Simulation summary

compound, symmetry, system, lab value, method, result
CoMnBaSi2, P4/nmm, -, -, r²SCAN, enthalpy of formation -0.36 eV/atom
Na2B2F7(BF4), C2, -, -, GGA-PBE, magnetization M 0.00 Bohr magnetons per atom
Ca2Ba2Sb2O, I4/mmm, -, -, r2SCAN+rVV10, calculated bandgap 0.69 eV
Nb2Ba4O9, Imm2, -, -, r²SCAN, enthalpy of formation -3.13 eV/atom
CrCo2I6, Pnnm, -, -, r2SCAN+U+rVV10, D_calc 5.39 g cm⁻³; signed distance to the hull of all other phases (positive above) 78 meV per atom
MnAgP2Se6, C2, -, -, r2SCAN+rVV10, maximum on-site magnetic moment 4.08 Bohr magnetons; net magnetization 0.20 T; magnitude of the spin polarization at the Fermi level 100 %; energy by which FM order is favored over the best competing order 7 meV per magnetic atom
SnMg2GeP4, I-4, -, -, r2SCANh, magnetization M 0.00 Bohr magnetons per atom
Y2PI, P6_3/mmc, spin polarisation off, -, r²SCAN, bulk elastic modulus 56 GPa
RaTiS3, C2221, -, -, r2SCAN+rVV10, magnetization M 0.00 Bohr magnetons per atom
RbAu3S2, P63/mmc, -, -, r2SCAN+rVV10, average volume per atom 32.0 A^3/atom
Ir5Lu, F-43m, -, -, GGA-PBE, enthalpy of formation -0.04 eV/atom
TcCaO3, Pnma, -, "volume = 11.53 Å³/atom (4 K, diffraction)", r2SCAN+rVV10, average volume per atom 11.5 A^3/atom
RbKO, P4/nmm, -, -, HSE, calculated bandgap 2.99 eV
Ta4MnB5, Cmcm, -, -, r²SCAN, D_calc 12.87 g cm⁻³; signed distance to the hull of all other phases (positive above) 30 meV per atom; cohesive energy per atom 7.37 eV/atom; electronic density of states at the Fermi level N(EF) 0.21 per eV per atom
VMnBiO5, P-1, -, -, r2SCAN+U, minimum of the donor d character at the valence band edge and the acceptor d character at the conduction band edge 50 %
silver tetrachloropalladate(II), Cmce, -, -, r²SCAN, enthalpy of formation -0.65 eV/atom
lithium hexafluorogermanate, P-31m, -, -, r2SCAN+rVV10, magnetization M 0.00 Bohr magnetons per atom
lithium tetrahydridoberyllate, R-3, -, -, "G0W0@r2SCAN, before the exciton", calculated G0W0 band gap without excitonic effects 7.69 eV
AlRuFeTi, P4/nmm, -, -, r²SCAN, average volume per atom 13.5 A^3/atom
ZnY2Ge, I-4m2, -, -, BEEF-vdW, average volume per atom 23.6 A^3/atom
YCaLiF6, P-3, -, -, r²SCAN, average volume per atom 11.4 A^3/atom
Fe3ZnO4, P4_2/mmc, -, -, r2SCAN+U, signed distance to the hull of all other phases (positive above) 64 meV per atom
U2Ba2NaCsO9, P-3m1, -, -, r²SCAN, enthalpy of formation -3.08 eV/atom
CuInSnSe4, I-4, -, -, HSEsol, enthalpy of formation -0.50 eV/atom
NaHfIrSn, F-43m, -, -, r²SCAN, magnetization M 0.00 Bohr magnetons per atom
V2NaCsO6, P-1, -, -, r²SCAN, shear elastic modulus 11 GPa; elastic modulus 28 GPa
B20 rhodium monogermanide, P2_13, -, RhGe (Pnma): formation enthalpy = -113.8 kJ/mol (direct synthesis calorimetry), GGA-PBE, enthalpy of formation -0.50 eV/atom
CaZnOS, P63mc, -, "optical gap = 4.5 eV (the peak of the host exciton's band, not its onset, at 10 K, by luminescence excitation spectroscopy, on a powder)", HSE, calculated min. direct gap 4.11 eV
CuAgF3, Pnma, -, -, GGA-PBE, D_calc 5.57 g cm⁻³; signed distance to the hull of all other phases (positive above) -14 meV per atom; cohesive energy per atom 3.20 eV/atom
Be4MoTi, F-43m, -, -, r²SCAN, D_calc 4.69 g cm⁻³; signed distance to the hull of all other phases (positive above) 39 meV per atom; cohesive energy per atom 4.51 eV/atom; electronic density of states at the Fermi level N(EF) 0.49 per eV per atom
Fe2SrP2, I4/mmm, -, -, r²SCAN, D_calc 4.90 g cm⁻³; cohesive energy per atom 4.37 eV/atom; electronic density of states at the Fermi level N(EF) 0.14 per eV per atom
CoSbO4, P2_1/c, -, -, r2SCAN+U, D_calc 6.25 g cm⁻³